| formula | symmetry | system | observed | functional | remark | result |
|---|---|---|---|---|---|---|
| Ta5Ge3 | I4/mcm | +1% biaxial strain in the (001) plane | - | PET-OMAD-S (machine-learned potential) | - | volume per atom 16.4 Å3/atom |
| 8H-ZnS | - | - | a = 3.82, c = 24.96 Å (8H); ZnS (α (hexagonal), P63mc): density 4.09 g/cm³ (theoretical density) | DFT-PBEsol | - | unit cell dimension a 3.789 Å; cell parameter along the c axis 24.79 Å; density ρ 4.200 g/cm3; mean nearest-neighbour distance 2.321 Å |
| SrFe2ZrO6 | P4/mmm | at a pressure of 6 GPa | - | DFT-r2SCAN | doubtful: the run may have ended in a false, metastable or unconverged electronic or spin state | magnetization M 0.44 Bohr magnetons per atom |
| ZrTi3Se8 | C222 | - | - | DFT-PBE | - | enthalpy of formation -0.99 eV per atom |
| ordered In0.5Ga0.5AlSe3 | R3 | - | - | optB88-vdW | - | volume per atom 23.1 Å3/atom |
| HgZn5Se6 | Pm | - | - | Stillinger-Weber (force field) | - | volume per atom 23.6 Å3/atom |
| ordered Hf1.5Zr0.5N | Amm2 | - | - | PET-OMat-S (machine-learned potential) | - | B_0 183 GPa |
| Sc5Al3N8 | Pm | - | - | DFT-PBEsol | - | calculated lowest direct band-gap energy E_dir 0.407 eV |
| LiAg3H4F8 | R-3m | at a pressure of 6 GPa | - | DFT-PBEsol | doubtful | hole effective mass (harmonic mean over directions) 7.672 m_e |
| ZrTaNb2N4 | P-6m2 | - | - | DFT-PBEsol | - | density of electronic states g(E) within roughly 0.2 eV on either side of the Fermi level 0.218 states/eV per atom |
| ordered Sc0.5In0.25Al0.25N | R3m | - | - | PET-MAD-S 1.6 (machine-learned potential) | without LO-TO splitting | highest phonon wavenumber at q = 0 (without LO–TO splitting) 722 cm^-1 |
| ScCuO2 | P3m1 | - | ScCuO2 (3-layer polytype, R-3m): optical gap 3.88 eV (powder, UV-vis absorption spectra) | DFT-HSE06 | - | calculated lowest direct band-gap energy E_dir 3.226 eV |